DFT results

With r2SCAN, we obtain for Sn2Ge5C (R3m) (remark: without LO-TO splitting) a maximum zone-center phonon frequency (no LO-TO splitting) of 514 cm^-1.
In experiments on GaAlO3 (alloy, R-3c), the band gap is 6.45 eV (film, XPS energy-loss onset). With CAM-B3LYP+SOC, we obtain for GaAlO3 (R3c, no. 161) a computed Eg of 9.15 eV.
With PET-OMat-S (machine-learned potential), we obtain for Ti4PtLi (P4/mmm, no. 123) (-2.4% biaxial strain in (110), no Poisson relaxation) a softest optical mode frequency at q = 0 (negative if unstable) of 104.8 cm^-1.
Calculations on MgCdHg2Se4 (I-42m, no. 121) (under uniaxial strain of -1.6% in the [100] direction) with HSE06 yield a computed direct gap Eg,dir of 1.047 eV, an energy relative to the unstrained structure of 0.597 meV atom⁻¹ and a uniaxial stress (tension positive) of -0.408 GPa.
With PBEsol, we obtain for Cu6Ag2Ge (Imm2, no. 44) a polycrystalline P-wave velocity of 4.462 km s⁻¹, a vt (polycrystal) of 1.918 km s⁻¹ and a θD from elastic constants of 274.0 K.
Calculations on In2N (P63mc, no. 186) (at the lattice parameters of Sc2N) with HSE06 yield a softest optical mode frequency at q = 0 (negative if unstable) of 29.46 cm^-1.
With PBEsol+DMFT, we obtain for V2CN (Amm2) (on the lattice of Ta2CN) a largest persistent d-electron local moment in the paramagnet of 0.222 Bohr magnetons, a largest instantaneous d-shell magnetic moment of 1.787 Bohr magnetons and a quasi-particle mass in units of the bare band mass of 1.304.
Calculations on Cd4S2SeTe (Cm, no. 8) with PBEsol (remark: without LO-TO splitting) yield a maximum zone-center phonon frequency (no LO-TO splitting) of 266 cm^-1.
Calculations on Zn2PbO4 (Fd-3m) with HSE06 yield a computed Eg of 1.10 eV.
With LDA, we obtain for Ir2NiSi6 (P-3m1, no. 164) an average volume per atom of 14.4 Å³ per atom.
With r2SCAN, we obtain for silver aluminium telluride (Pmn21, no. 31) (+0.8% (100) biaxial strain) a maximum first-shell bond length around aluminum of 2.740 Å and an ε⊥ (normal to the (100) plane) of -0.732 %.
Measurements on unstrained BeSe (zincblende, F-43m) find a smallest direct gap of 5.5 eV (direct gap at zone centre). Calculations on BeSe (P4/nmm) (+0.5% uniaxial strain along [100]) with HSE06+D3 yield a computed direct gap Eg,dir of 3.569 eV, an energy relative to the unstrained structure of 0.162 meV atom⁻¹ and a uniaxial stress (tension positive) of 0.641 GPa.